* monoclinic Y₂ScIn₃N₆ (C2), uniaxial strain ε = +1.6% along [001]: r2SCAN longest distance from N to its first shell of neighbours 2.493 Å, mean transverse strain -0.350 %
* beta-K2CO3 (C2/c), +1.5% uniaxial strain along [010]: PBE volume 16.6 Å³/atom [expt.: unstrained K2CO3 (P21/c): volume = 15.71 Å³/atom (diffraction)]
* orthorhombic EuCdGeSe₄ (Ama2): PBE+U magnetic moment 1.00 μB/atom
* SrGaGeH (P3m1), +2% biaxial strain in the (10-10) plane, other dimensions held: PBE energy relative to the unstrained cell 4.359 meV/atom, mean in-plane stress, positive in tension 2.018 GPa
* orthorhombic Pd₅CoSn₂ (Pmm2), P = 2.5 GPa: BLYP computed band gap 0.00 eV
* GaAlAs2 (Pmn21): PBEsol computed band gap 0.94 eV
* trigonal Cd₂Hg₂S₃Se (P3m1): PBE0 computed smallest direct gap 1.287 eV
* trigonal Sn₃S₂Se (P3̄m1): PBE lowest optical phonon at the zone centre (negative if imaginary) -46.35 cm⁻¹
* rhombohedral Pb₂TeS (R3̄m): PBE elastic constant C33 65.39 GPa, elastic constant C44 39.25 GPa, Poisson's ratio (Hill average) 0.258, longitudinal speed of sound in a polycrystal 3.215 km/s, transverse speed of sound in a polycrystal 1.837 km/s, elastic Debye temperature 193.4 K
* B2 RuTi (Pm-3m): LDA density of states within about 0.2 eV of the Fermi level 0.277 states/eV per atom, mean Fermi velocity 6.853 10⁵ m/s, shear modulus (Hill average) 118.9 GPa, Young's modulus (Hill average) 307.7 GPa, elastic constant C11 470.6 GPa, elastic constant C12 137.7 GPa
* InGaP2 (Pmn21), -1% uniaxial strain along [100]: MACE-MPA-0+D3(BJ) (machine-learned potential) volume 22.9 Å³/atom
* Co2IrSi6 (Immm): LDA volume 13.2 Å³/atom
* hexagonal Na₃P: PBEsol computed band gap 0.38 eV
* 2H-SiC, biaxial ε∥ = +1.5%, (101̄0) plane: GW (G0W0 from PBEsol) computed band gap 3.01 eV [expt.: unstrained SiC (2H, P63mc): band gap = 3.3 eV (indirect)]
* hexagonal WMoSe₄ (P6̄m2), biaxial ε∥ = -1.2%, (0001) plane: PBE+D3(BJ) strain normal to the (0001) plane 0.497 %
* rhombohedral Hf₃Nb₂C₅ (R3̄m): r2SCAN volume 11.9 Å³/atom
* orthorhombic YIn₃N₄ (Cmmm): RPBE (remark: doubtful: it includes the strain energy of another functional's geometry) formation energy -0.03 eV/atom
* trigonal ScBN₂ (P3m1): r²SCANh computed smallest direct gap 3.164 eV
* trigonal WSTe (P3̄m1): HSE03 computed band gap 0.50 eV
* orthorhombic CuSbF₂Cl₂ (Pmn2₁): PBE+D3(BJ) (remark: doubtful) hole mass (harmonic mean over directions) 3.437 m_e
* TiO (P63/mmc): PBEsol density of states within about 0.2 eV of the Fermi level 0.400 states/eV per atom
* orthorhombic SrPbAsBr (Pmm2), P = 1.5 GPa: PBE+D3 (remark: doubtful: it relaxed to a cell whose proportions differ from the given one's by over 8%) electron effective mass 0.83 m_e
* tetragonal GdIrSi₃ (I4mm): LDA density of states within about 0.2 eV of the Fermi level 0.333 states/eV per atom, spin polarisation near the Fermi level -19.36 %, largest spin moment on one atom 6.843 μB
* rhombohedral Ga₂TeSe (R3m): r²SCAN+D3(BJ) lattice constant a 3.921 Å, lattice constant c 24.71 Å, density 5.241 g/cm³, mean distance to the nearest neighbour 2.496 Å, shortest distance from Se to its first shell of neighbours 2.511 Å, longest distance from Se to its first shell of neighbours 2.511 Å
* orthorhombic SiO₂ (C222₁), biaxial ε∥ = -2%, (001) plane: HSE06@PBE computed band gap 7.58 eV [expt.: unstrained SiO2 (quartz, P3121): band gap = 9.0 eV (approximate)]
* orthorhombic Mg₂Gd₂Al (Fdd2): PBE+U lattice constant a 10.74 Å, lattice constant b 15.46 Å, lattice constant c 6.355 Å
* As2STe2, sheet, on the lattice of Sb2STe2: PBE+D3 (remark: doubtful) electron affinity 5.79 eV
* Ti₂S₃Se, nanosheet, ε = +2% along the shortest lattice translation, zero transverse strain: revPBE ionization potential 6.25 eV
* trigonal PbZnNCl (P3m1), biaxial ε∥ = -1.5%, (0001) plane: HSE06@PBE computed smallest direct gap 2.703 eV
* Bi₂Te₃, nanosheet: PBEsol electron effective mass 0.11 m_e
* hexagonal NbP (P6̄m2): PET-OMAD-S (machine-learned potential) (remark: without LO-TO splitting) highest zone-center phonon 364 cm-1 [expt.: NbP (non-centrosymmetric body-centred tetragonal (NbAs type), I41md): highest zone-centre phonon = 389.2 cm⁻¹ (single crystal, 300 K, polarized micro-Raman)]
* In4As3N (P-43m): GFN1-xTB (tight binding) volume 24.6 Å³/atom